Calculated properties

Formula; Space group; Case; experiment; Functional; Remark; Result
Na7NbO6; P213; (110) surface; -; r²SCAN; -; ionization potential 3.23 eV
Ta4Cr5B8; No. 87; no spin; -; r²SCAN; -; volume 9.9 Å³ per atom
ZnGa2SiS6; No. 43; compare: mixture; -; BEEF-vdW; -; "formation energy in BEEF-vdW -0.712 eV per atom; spread of the formation energy over BEEF-vdW's ensemble 0.061 eV per atom; spread of the energy above the mixture of its competing phases 9 meV per atom; share of the ensemble in which it lies below the mixture of its competing phases 0.00 %"
Cs2RbK6P3; No. 59; -; -; LAK; -; "density 2.89 g/cm³; energy above competing phases 20 meV/atom"
NiSnO3; No. 31; -; -; r2SCAN+U+rVV10; -; density 6.85 g/cm³
Mn3AgAsTe2; No. 129; -; -; r2SCAN+rVV10; -; "density 5.86 g/cm³; energy above competing phases 45 meV/atom; cohesive energy 3.50 eV/atom"
Mn5Sn; No. 189; -; -; r²SCAN; -; net magnetic moment 0.00 μB per atom
BaCrMoTe4; No. 2; -; -; r²SCAN; -; formation energy -0.79 eV per atom
BaIn2O4; No. 14; -; volume = 14.68 Å³/atom (diffraction); r2SCANh; -; volume 14.7 Å³ per atom
Sr3As2; P-3m1; no spin; -; r²SCAN; -; volume 33.6 Å³ per atom
CaC2-II; C2/c; -; -; diffusion Monte Carlo on cohesion (with LDA's fixed nodes, against r2SCAN+rVV10); -; correction by diffusion Monte Carlo to the cohesive energy -0.14 eV per atom
Cr2Mo2Te5; No. 12; -; -; r2SCAN+rVV10; -; theoretical band gap 0.00 eV
CrTa19Nb4S16; Pm; -; -; r2SCAN+rVV10; -; "shear modulus 72 GPa; Young's modulus 184 GPa"
LaMnHfO5; Cc; -; -; r2SCAN+U; -; "density 7.66 g/cm³; energy above competing phases 100 meV/atom"
AuSbO; No. 11; -; -; r2SCAN+rVV10; -; "density 9.82 g/cm³; energy above competing phases 57 meV/atom; cohesive energy 3.91 eV/atom; states at Fermi level 0.17 per eV per atom"
LiAlH4; No. 30; -; -; r²SCAN; the crystal is unstable; energy to give off H2 0.19 eV per molecule
BiOF; No. 109; -; -; a fit to the RPA's screening (on r2SCAN's bands); -; inverse range of the screening 1.16 Å⁻¹
BeAlO(PO4); No. 62; -; -; r²SCAN; -; "density 3.23 g/cm³; energy above competing phases 31 meV/atom; cohesive energy 5.98 eV/atom"
Na4CuNi2MnF12; No. 9; -; -; r²SCAN; -; "largest altermagnetic splitting 0.33 eV; mean altermagnetic splitting 0.028 eV; lead of the best altermagnetic order over the best other 8.2 meV per magnetic atom"
Bi2IrO5; No. 12; -; -; r2SCAN+rVV10; -; formation energy -1.15 eV per atom
SbAsSe4; No. 164; -; -; r2SCAN+rVV10; -; volume 24.7 Å³ per atom
half-Heusler MgNiSb; -; -; -; r²SCAN; -; bulk modulus 93 GPa
Ga2IrO6; P321; -; -; HSE06; -; theoretical least direct gap 1.74 eV
Ag2Hg2GeO5; No. 13; -; -; r2SCAN+rVV10; -; formation energy -0.75 eV per atom
Sc7Ni3P3S5; R3m; -; -; r²SCAN; -; formation energy -1.62 eV per atom
(101) ZrNbFe2Ru2Sn2 surface; No. 115; -; -; r2SCAN+rVV10; -; surface energy 2.16 J/m²
(111) ScV4Pt5 surface; No. 83; -; -; PBEsol; -; work function 4.21 eV
SiN2O7; No. 7; -; -; r2SCAN+rVV10; -; "density 2.15 g/cm³; energy above competing phases 22 meV/atom; cohesive energy 4.48 eV/atom"
Hf3W6Si10O35; No. 5; -; -; r2SCAN+U; -; bulk modulus 162 GPa
Cu3NiO5; No. 2; -; -; r2SCAN+U; -; "largest atomic moment 1.53 μB; magnetisation 0.00 T"
Li5Fe7O3F13; No. 1; -; -; r2SCAN+U; -; volume 11.4 Å³ per atom
Hf8CoPd9Sn8; F-43m; -; -; r²SCAN; -; bulk modulus 140 GPa